## trigonal ScInAlN$_3$ in P$\bar{3}$m1, #164
LDA (VWN) results
conduction-band effective mass: 0.40 m_e

## monoclinic HfSnGe$_2$O$_8$ in P2/m, #10
AM05 results
conduction-band effective mass: 0.28 m_e

## Zn3InAlS6 in R3
PBEsol+D3(BJ) results
conduction-band effective mass: 0.21 m_e

## AgSeO3 in P2_1/m
DFT (PBEsol) results
remark: doubtful: two programs disagree under PBEsol
conduction-band effective mass: 3.77 m_e

## Mg2CdHgSe4 in I-42m
r2SCAN meta-GGA results
conduction-band effective mass: 0.15 m_e

## monoclinic Ca$_2$BiNbO$_6$ in C2/m, #12
HLE17 results
conduction-band effective mass: 0.60 m_e

## KInCl2 in R-3m
DFT (PBEsol) results
conduction-band effective mass: 0.63 m_e

## rhombohedral SrTe$_2$O$_6$ in R3, #146
rVV10 results
conduction-band effective mass: 2.50 m_e

## tetragonal KLiCdS$_2$ in I$\bar{4}$m2, #119
DFT-LDA results
conduction-band effective mass: 0.23 m_e

## hexagonal LiIrTe$_2$ in P6$_3$/mmc, #194
r2SCAN meta-GGA results
conduction-band effective mass: 0.48 m_e

## trigonal Na$_2$LiRhH$_6$ in P$\bar{3}$m1, #164
r2SCAN meta-GGA results
conduction-band effective mass: 0.56 m_e

## tetragonal BeHg$_3$S$_4$ in I$\bar{4}$2m, #121
r2SCAN meta-GGA results
conduction-band effective mass: 0.11 m_e

## ZnPtO3 in R3c
TASK results
conduction-band effective mass: 1.01 m_e

## LiCuGa2Se3S in P1
HSEsol results
conduction-band effective mass: 0.18 m_e

## orthorhombic ordered LiTa$_{0.5}$Nb$_{0.5}$O$_3$ in Imm2, #44
r2SCAN meta-GGA results
conduction-band effective mass: 0.59 m_e

## rhombohedral Be$_3$MgSeTe$_3$ in R3m, #160
r2SCAN+rVV10 results
conduction-band effective mass: 0.39 m_e

## tetragonal ordered Mg$_{0.5}$Zn$_{0.5}$GeAs$_2$ in I$\bar{4}$, #82
TM results
conduction-band effective mass: 0.06 m_e

## monoclinic KPS in P2$_1$/m, #11
HSE06 hybrid DFT results
conduction-band effective mass: 0.40 m_e

## orthorhombic Ga$_5$As$_3$Se$_3$ in Pmm2, #25
DFT (PBEsol) results
conduction-band effective mass: 0.07 m_e

## InAlS2 in Cc
DFT-LDA results
conduction-band effective mass: 0.31 m_e

## K2HgPbO4 in P2/m
mBJ results
conduction-band effective mass: 0.51 m_e

## monoclinic ordered GaTa$_{0.5}$Nb$_{0.5}$O$_4$ in Cm, #8
DFT (PBEsol) results
remark: doubtful
conduction-band effective mass: 1.75 m_e

## MgBeCd4Se2Te4 in C2
optB88-vdW results
conduction-band effective mass: 0.10 m_e

## tetragonal Sr$_2$SF$_2$ in I4/mmm, #139
DFT (PBEsol) results
conduction-band effective mass: 0.72 m_e

## LuScCF2 in C2/m
HSE06+D3(BJ) results
conduction-band effective mass: 0.61 m_e

## tetragonal cadmium thiogallate (CdGa$_2$S$_4$) in P$\bar{4}$2m, #111
r2SCAN meta-GGA results
conduction-band effective mass: 0.23 m_e
observed: CdGa2S4 (I-4): electron mass = 0.21 m_e (single crystal, along c, 10 K, analysis of measured exciton spectra)

## AuAlI4 in I-4
DFT (PBEsol) results
conduction-band effective mass: 0.29 m_e

## tetragonal ordered Cd$_{0.25}$Hg$_{0.25}$Zn$_{0.5}$Se in I$\bar{4}$, #82
DFT (PBEsol) results
conduction-band effective mass: 0.04 m_e

## monoclinic CsAlS$_2$ in C2/c, #15
DFT (PBEsol) results
conduction-band effective mass: 0.32 m_e

## cubic K$_2$TiTeO$_6$ in Fm$\bar{3}$m, #225
DFT (PBEsol) results
conduction-band effective mass: 0.43 m_e

## orthorhombic As$_2$ZrO$_5$ in Cmc2$_1$, #36
optB86b-vdW results
conduction-band effective mass: 1.05 m_e

## monoclinic AlInSi$_2$O$_7$ in C2, #5
TASK results
conduction-band effective mass: 0.54 m_e